DFT results

| crystal | space group | system | method | mean atomic volume [A^3/atom] | measured |
|---|---|---|---|---|---|
| cubic perovskite lithium metatantalate | - | - | PW91 | 12.3 | LiTaO3 (R3c): volume 10.56 Å³/atom (diffraction) |
| lithium iodate (LiIO₃) | P6₃, hexagonal | - | MACE-MPA-0+D3(BJ) (machine-learned potential) | 12.9 | volume 13.44 Å³/atom (diffraction) |
| ordered Hg₀.₂₅Zn₀.₇₅S₀.₅Se₀.₅ | Amm2, orthorhombic | - | MACE-MPA-0+D3(BJ) (machine-learned potential) | 22.7 | - |
| Cd₂ZnS₃ (cadmium zinc sulfide) | I4̄m2, tetragonal | +1.5% equibiaxial strain in (001) | Stillinger-Weber (force field) | 23.4 | - |